Within PBEsol, Vac(O)^0 in rhombohedral HfPbO3 (R3m) (35-atom supercell) is found to have a computed maximum bandgap in the neighbourhood of the Fermi energy of 1.496 eV and a computed ε(lowest unoccupied) − ε(highest occupied) of 0.847 eV. When undoped HfPbO3 (perovskite, Pbam) is measured, the band gap is 3.4 eV (optical measurement).
Within PBEsol, cubic HgMnRb2Cl6 (Fm-3m) (remark: not the ground state) is found to have a net magnetization of 0.5 μB/atom.
a (010)-oriented orthorhombic PdPt4Zr surface (Cmcm) (11.9 Å thin film) was studied in HSE06, where its computed VBM–CBM gap equals 0.0 eV.
orthorhombic TlK2Cl3 (Immm) was studied in MS0, where its volume per atom equals 32 Å³ per atom.
Within HSE06, a (10-10)-oriented rhombohedral Sn2Pd4YMg surface (R-3m) (6.7 Å thin film) is found to have a computed VBM–CBM gap of 0.0 eV.
Vac(Pd)^0 in monoclinic Pd2PtBa (C2/m) (36-atom supercell) was studied in r²SCAN, where its DOS near EF (about ±0.4 eV) equals 0.612 states/eV per atom.
O substituting for N (site 2 of 8) in Mg3ZnSi4N8 (P1) (6.25% O) was studied in r²SCAN, where its net spin magnetisation per cell equals 0.999 Bohr magnetons and its largest on-site spin moment equals 0.233 Bohr magnetons.
orthorhombic In4Ga2AsSb5 (Pmm2) was studied in PBEsol, where its volume per atom equals 31 Å³ per atom.
Within SCAN, Si substituting for Ga in PdGaO2 (P63/mmc) (12.5% Si) is found to have a DOS near EF (about ±0.4 eV) of 0.193 states/eV per atom.
The (100) surface of Hf4Fe (I4/m) (3.8 Å film) was studied in LDA (remark: doubtful: it includes the strain energy of another functional's geometry), where its surface formation energy equals 2.6 J/m^2.
Al(Ti)^0 (6-fold site) in trigonal Al3Ti3Si2C4 (P-3m1) (48-atom supercell) was studied in WC (remark: doubtful: the cells may differ in a second way, such as a distortion that only some of them made, so their differences needn't come from the stated change), where its DOS near EF (about ±0.4 eV) equals 0.267 states/eV per atom.
monoclinic ZrSe3 (P21/m) was studied in rev-vdW-DF2, where its volume per atom equals 24 Å³ per atom. In experiments on it, the volume is 23.89 Å³/atom (diffraction).
trigonal Cu2Ni3Co (P3m1) was studied in HISS (remark: doubtful: the cells may be in different spin or electronic states, so their differences needn't come from the stated change), where its net magnetization equals 0.8 μB/atom.
Re(Cu) in wurtz-stannite Cu2MgSiS4 (on 1 of 8 sublattice sites) was studied in MACE-MPA-0 (machine-learned potential), where its ΔE_sub equals 3.9 eV.
Within HSE03, the (100) surface of Hf2Ga2Al (Fdd2) (7.0 Å film) is found to have a computed VBM–CBM gap of 0.0 eV.
The (11-20) surface of BaAgBi (P-6m2) (9.7 Å film) was studied in HSE06, where its ionization potential equals 3.3 eV.
Within r2SCAN+D3(BJ), monoclinic TaZr2S6 (C2/m) is found to have a mean spacing of neighbouring layers of 5.873 Å.
Within PBEsol, a (010)-oriented film of Au4HfSc (~9 Å thick ({100} of the parent tetragonal lattice), outermost Au replaced by Hg) is found to have a work function of 4.1 eV.
tetragonal Ga2ZnMn (P4/mmm) was studied in HSEsol, where its DOS near EF (about ±0.4 eV) equals 0.208 states/eV per atom and its largest on-site spin moment equals 4.024 Bohr magnetons.
Within SCAN, orthorhombic Sc5Si2Te (Fmmm) is found to have a DOS near EF (about ±0.4 eV) of 1.126 states/eV per atom.
Within PBEsol, Sb(Ge) in tetragonal Cd2SrGe2 (I4/mmm) (on 1 of 10 sublattice sites) is found to have a ΔE_sub of 0.1 eV.
Cu(Zn) in triclinic ZnSn2PbS4 (P1) (on 1 of 4 sublattice sites) was studied in rev-vdW-DF2 (remark: doubtful: it includes the strain energy of another functional's geometry), where its ΔE_sub equals 1.4 eV.
Within r2SCAN+rVV10, a (010)-oriented orthorhombic MnCa2O4 surface (Pbam) (9.2 Å thin film) is found to have an ionization potential of 4.5 eV.
Vac(Ru)^0 (next to 6 Rh and 6 Ru) in monoclinic Rh7Ru5 (P2/m) (24-atom supercell) was studied in r2SCAN+rVV10, where its DOS near EF (about ±0.4 eV) equals 1.106 states/eV per atom.
Pb substituting for Ru in RuB (P-6m2) (1 in 18) was studied in r²SCAN, where its a equals 2.912 Å, its lattice constant c equals 2.828 Å, its average distance from the impurity site to the 6 nearest atoms equals 2.428 Å and its change in cell volume per atom equals 3.313 %.
Within r²SCAN, La4AuZn2Al (C2/m) is found to have an average distance d_avg from Au to the 8 nearest atoms of 3.247 Å.
Within r²SCAN, Au(Ti) in monoclinic TiS3 (P21/m) (on 1 of 8 sublattice sites) (remark: doubtful: it includes the strain energy of another functional's geometry) is found to have a ΔE_sub of 6.0 eV.
Co(Ti)^0 (site 2 of 2) in tetragonal AlGaCo2Mn2Ti2 (P-4m2) (relative to the pure elements, supercell of 32 atoms) was studied in SevenNet-l3i5 (machine-learned potential), where its defect formation energy equals 1.1 eV.
Within LDA, a 2D slab of Mo3Ta3S5NSe6 (two solute atoms near each other) (remark: doubtful: it includes the strain energy of another functional's geometry) is found to have an E(pair) − E(isolated defects) of -0.581 eV.
Zn substituting for Ga in Ta4GaP (P4/mcc) (1 in 4) was studied in SOGGA, where its DOS near EF (about ±0.4 eV) equals 0.548 states/eV per atom.
Within vdW-DF-cx, Vac(Te)^0 (site 1 of 3) in rhombohedral BiSn4Te5 (R-3m) (30-atom supercell) is found to have a DOS near EF (about ±0.4 eV) of 0.292 states/eV per atom.
Ca(Co) in delafossite CoPdO2 (R-3m) (on 1 of 7 sublattice sites) was studied in HSE06, where its ΔE_sub equals -0.7 eV.